Compound	Space group	System	Functional	Remark	Calculated smallest direct gap [eV]	measured
CuAu-ordered GaAlN2	-	-	PBEsol	-	2.799	-
trigonal MgZnSSe	No. 156	(0001) biaxial strain, ε = -1%	PBE0@PBE	-	3.480	-
rock-salt strontium sulfide	No. 225	+3.6% [111] uniaxial strain	GW (G0W0@PBE)	-	4.354	unstrained SrS (NaCl type, Fm-3m): smallest direct gap 4.83 eV (single crystal, 2 K, direct gap at X point)
zinc-blende boron phosphide	No. 216	(001) biaxial strain, ε = -1.5%	GFN1-xTB (tight binding)	-	3.072	BP (F-43m): smallest direct gap 4.25 eV (film, photo- and electroreflectance)
rhombohedral BaTiO3	R3m	+1.5% uniaxial strain along [0001]	PBE	-	2.714	unstrained BaTiO3 (P4mm): smallest direct gap 3.05 eV (298 K, optical absorption)
tetragonal BeZnS2	No. 115	-	HSE06	-	4.173	-
trigonal CaAlSiH	No. 156	(0001) biaxial strain, ε = -2%	GLLB-SC	-	1.988	-
β-cristobalite silica	No. 122	+2% [001] uniaxial strain	GW (G0W0@PBE)	-	8.883	unstrained SiO2 (P42/mnm): optical gap 8.75 eV (single crystal, 290 K, optical absorption threshold)
rock-salt strontium oxide	No. 225	under 12 GPa	HSE06@PBE	-	4.950	SrO (Fm-3m): smallest direct gap 5.79 eV (at X, at an unstated temperature, by optical measurements, on a single crystal)
NaCl-type sodium bromide	-	-	r²SCAN+D3(BJ)	-	5.084	band gap 7.1 eV
orthorhombic indium(I) iodide	No. 63	under 3 GPa	PBE0	-	1.627	-
tetragonal lead titanate	No. 99	(001) biaxial strain, ε = +1%	PBEsol	-	1.999	-
tetragonal InGaN2	No. 115	+2.4% axial strain along [001] at fixed cross-section	HSE06@PBE	-	1.204	In0.5Ga0.5N (alloy, wurtzite, P63mc): band gap 1.75 eV (film, 295 K, optical absorption)
CuPt-ordered GaAlAs2	-	-	HSE06@PBE	-	1.627	-
delafossite silver indium oxide	No. 166	(0001) biaxial strain, ε = +3.6%	AM05	doubtful: the gap is so narrow that the bands may be crossed or inverted	0.887	unstrained AgInO2 (3-layer polytype, R-3m): smallest direct gap 3.0 eV (powder, diffuse reflectance)
rhombohedral LiYTe2	No. 166	-	HSE06@PBE	-	2.972	-
hexagonal cadmium selenide	-	-	LDA	-	0.376	band gap 1.73 eV (bulk)
trigonal SrCd2P2	No. 164	using the SrZn2P2 cell parameters	HSEsol	-	1.718	-
B3 beryllium selenide	-	under 12 GPa	TASK	-	6.373	BeSe (zincblende, F-43m) at ambient pressure: smallest direct gap 5.5 eV (direct gap at zone centre)
diamond (carbon)	-	under 12 GPa	GW (G0W0@PBE)	-	7.525	C (diamond, Fd-3m) at ambient pressure: smallest direct gap 7.12 eV (onset of direct absorption, natural diamond, optical absorption)
wurtzite silicon carbide	-	under 3 GPa	HSE03	-	4.858	SiC (3C, F-43m) at ambient pressure: smallest direct gap 5.8 eV (X5v-X1c critical point transition, assigned with band calculation, reflectivity)
rock-salt CaS	Fm-3m	at 1 GPa	PBEsol	-	2.973	CaS (NaCl type, Fm-3m) at ambient pressure: smallest direct gap 5.34 eV (single crystal, 2 K, direct gap at X point)
zinc-blende indium phosphide	-	+2% equibiaxial strain in (110), other strain components zero	PBE0@PBE	-	1.634	unstrained InP (sphalerite, F-43m): band gap 1.35 eV (at Γ)
BaCO3	R3m	+4.5% uniaxial strain along [0001]	HSE06@PBE	-	6.453	-